Simulation summary

Q: What does r2SCAN give for MnP-type palladium monosilicide [#62]?
A: The average volume per atom is 14.8 A^3/atom.
In the lab, PdSi (Pnma) shows a volume of 14.51 Å³/atom (diffraction).

Q: What does r2SCAN give for MgTi₄ [#71]?
A: The average volume per atom is 18.4 A^3/atom.

Task: estimate the r²SCAN+U+rVV10 result for Cs₃VCl₇ [#127].
Answer: average volume per atom 31.2 A^3/atom

Task: estimate the r2SCAN result for Zr₃Ni₄Al₂ [#12].
Answer: average volume per atom 15.6 A^3/atom

Task: estimate the r2SCAN result for BaAg₂Ga [#194].
Answer: average volume per atom 26.6 A^3/atom

Q: What does r2SCAN give for Y₃Sc [#44]?
A: The average volume per atom is 31.5 A^3/atom.

Q: What does r2SCAN give for TiP2O7 [C2/c]?
A: The average volume per atom is 11.3 A^3/atom.

Task: estimate the r²SCAN+rVV10 result for C₈H₇BrN₂ [#14].
Answer: average volume per atom 10.6 A^3/atom

Q: What does r2SCAN give for Cu₂ZnSbS₄ [#121]?
A: The average volume per atom is 20.4 A^3/atom.

Task: estimate the r2SCAN result for La₃Au₂In [#123].
Answer: average volume per atom 28.1 A^3/atom

Task: estimate the r²SCAN+U result for CaNiP₂O₇ [#14].
Answer: average volume per atom 11.5 A^3/atom
When CaNiP2O7 (P-1) is measured, the volume is 11.32 Å³/atom (diffraction).

Task: estimate the r²SCAN+rVV10 result for RbLi2TlBr6 [R3].
Answer: average volume per atom 29.0 A^3/atom

Q: What does r2SCAN give for CsNa₂HgF₆ [#12]?
A: The average volume per atom is 15.9 A^3/atom.

Q: What does r²SCAN+U give for MgNiTi(PO₄)₃ [#161]?
A: The average volume per atom is 11.8 A^3/atom.

Q: What does r2SCAN give for CuHgPtO₄ [#74]?
A: The average volume per atom is 12.5 A^3/atom.

Task: estimate the r2SCAN result for CaPd2Ga [R-3m].
Answer: average volume per atom 19.9 A^3/atom

Q: What does r²SCAN+rVV10 give for ordered TcSe₀.₅S₁.₅ [#2]?
A: The average volume per atom is 18.9 A^3/atom.

Q: What does r2SCAN give for Zr₃BBi [#63]?
A: The average volume per atom is 20.3 A^3/atom.

Task: estimate the r²SCAN+rVV10 result for indium formate [#173].
Answer: average volume per atom 11.7 A^3/atom
Experiment gives C3H3InO6 (P63) a volume of 12.11 Å³/atom (298 K, diffraction).

Task: estimate the r2SCAN result for Fe₂Ni₉Al [#123].
Answer: average volume per atom 10.9 A^3/atom

Task: estimate the r²SCAN+U result for weberite-type Na₂NiAlF₇.
Answer: average volume per atom 11.7 A^3/atom

Task: estimate the r²SCAN+rVV10 result for BiMnIn₂S₆ [#11].
Answer: average volume per atom 24.3 A^3/atom

Task: estimate the r²SCAN+U result for Co₆OF₁₁ [#38].
Answer: average volume per atom 11.5 A^3/atom

Q: What does r2SCAN give for HoIr [#221]?
A: The average volume per atom is 19.4 A^3/atom.
In experiments on it, the volume is 19.36 Å³/atom (diffraction).